Calculations on Ge1 In2 Mg1 N4 (space group I4̄2m) with r2SCAN, averaged at 300 K, over all directions yield an average effective mass of holes of 1.20 m₀.
Calculations on Mg8Hg8Zn16SeS31 (space group Cm) with r2SCANh yield a theoretical VBM–CBM gap of 2.65 eV.
Calculations on powellite (CaMoO₄) with a hybrid's calculation of manganese's light (HSE06 ΔSCF on r2SCAN+U's structure, scaled to measurement) yield a Mn²⁺ emission energy of 2.272 eV.
With r2SCAN+rVV10, we obtain for As24 Cd11 Re1 (space group C222) a magnetic moment per atom of 0.08 μB per atom.
With r2SCAN+U+rVV10, we obtain for Ca2 Mo1 O6 Ta1 (space group P2₁/m) a volume of 12.2 Å³/atom.
Calculations on the (101) surface of MgIn2Te4 (space group I-4) with r2SCAN+rVV10 yield a γ_surf of 0.48 J/m2.
Calculations on K2Ba2Te2O9 (space group P63/mmc) with r2SCAN yield a bulk modulus of 67 GPa.
Calculations on the (001) surface plane of Mg4 O5 V1 (space group I4/m) with r2SCAN+U yield an adsorption energy of atomic hydrogen on a surface anion of 1.67 eV.
Calculations on MnPdTe4 (space group C2/m) with r2SCAN+rVV10 yield an exfoliation energy of 29.5 meV Å⁻² and an exfoliation energy E_exf (dispersion term omitted) of 11.42 meV Å⁻².
With r2SCAN, we obtain for Al1 Se1 (space group R3m) an electron density-of-states effective mass of 1.49 m₀, a DOS effective mass md* for holes of 2.71 m₀, a closest approach in energy of the next band to the lowest conduction band in the vicinity of the CBM of 1.22 eV, a lightest principal electron mass of 0.46 m₀, a maximum directional electron effective mass of 0.88 m₀ and an abs(Ec↑ − Ec↓) of 0.00 eV.
With G0W0 with spin-orbit coupling, we obtain for Mg2 S3 Zn1 (space group Cmc2₁) a theoretical VBM–CBM gap of 4.91 eV.
With r2SCAN, we obtain for K1 Mg1 Sb1 (space group P4/nmm) a shear modulus G of 16 GPa and a modulus of elasticity of 40 GPa.
Calculations on a neutral strontium-site vacancy in Ag4 Si4 Sr3 (space group Immm) (Sr-rich) with r2SCAN yield a formation enthalpy of 3.60 eV.
Calculations on the (100) surface plane of F8 Tl2 Zn3 (space group C2/m) with r2SCAN+rVV10 yield an E_vac − E_VBM of 6.24 eV.
Calculations on Ag16 In15 S16 Se16 Y1 (space group C2) with HSEsol yield a mass per unit volume of 5.39 g/cm^3 and an energy above the lowest-energy combination of other phases of 21 meV/atom.
Calculations on Ag8 F28 Mo1 Sc3 Zn4 (space group Pm) with r2SCAN (remark: the magnetic order is undecided) yield a magnetic moment per atom of 0.07 μB per atom.
Calculations on a neutral C vacancy in rock-salt HfC (space group Fm-3m) with r2SCAN with the RPA's correction yield a RPA-corrected carbon vacancy formation energy of 1.52 eV.
With HSE06, as a correction to r2SCAN+rVV10, we obtain for the (0001) surface of Pb3Bi2Se6 (space group R-3m) an E_vac − E_VBM (HSE06) of 5.75 eV and an electron affinity χ calculated with HSE06 of 4.96 eV.
With the study of doping limits (r2SCAN, against HSE06's band edges), we obtain for Cu2CdSnS4 (space group I-4) an E_CBM − E_pin for n-type doping of 0.26 eV, a p-type doping limit above the VBM of 0.25 eV and a doping limit (lesser of n-type and p-type) of 0.25 eV.
With r2SCAN+rVV10, we obtain for Ga1 Nd1 O7 Si2 (space group P2₁/c) a ΔHf of -3.08 eV atom⁻¹.
With r2SCAN+rVV10, we obtain for the (100) surface plane of N3 Ta1 Zn2 (space group Cmc2₁) a γ_surf of 1.34 J/m2.
With r2SCAN, we obtain for Fe1 Mn1 Si2 (space group Immm) a ΔHf of -0.23 eV atom⁻¹.
With r2SCAN, we obtain for the (310) surface plane of Bi1 O4 Sc1 (space group I4₁md) (remark: may be polar) a γ_surf of 1.21 J/m2.
With RPBE, we obtain for the (110) surface of tetragonal WSi2 (space group I4/mmm) a ΔE_H (RPBE) of -0.28 eV.
Calculations on Ag2 Ge1 Mg1 S4 (space group Pc) with HSE06 yield a theoretical direct band gap of 2.59 eV and a theoretical electronic band gap Eg with SOC included of 2.58 eV.
With GW (G0W0@r2SCAN), we obtain for Mg2 Sb2 Sr1 (space group P3̄m1) (start: r²SCAN) a theoretical VBM–CBM gap of 1.94 eV.
Calculations on In2 Si1 Te6 (space group C2/c) with r2SCAN+rVV10 yield a ΔHf of -0.16 eV atom⁻¹.
Calculations on ordered InSb₀.₅P₀.₅ (space group P4̄m2) with r2SCAN yield a bulk modulus of 54 GPa.
Calculations on BaBe2N2 (space group I4/mcm) with HSE06 yield a theoretical direct band gap of 2.36 eV and a theoretical electronic band gap Eg with SOC included of 2.31 eV.
With r2SCAN, we obtain for Ir1 La1 Ni1 (space group Imma) a volume of 17.6 Å³/atom.
With r2SCAN+rVV10, we obtain for cubic GeTe (space group Fm-3m) a ΔHf of -0.02 eV atom⁻¹. In the lab, GeTe (R3m) shows a formation enthalpy of -7.8 kcal/mol (298 K).
With r2SCAN, we obtain for Cu1 Pd1 V3 (space group P4/nmm) a bulk modulus of 159 GPa.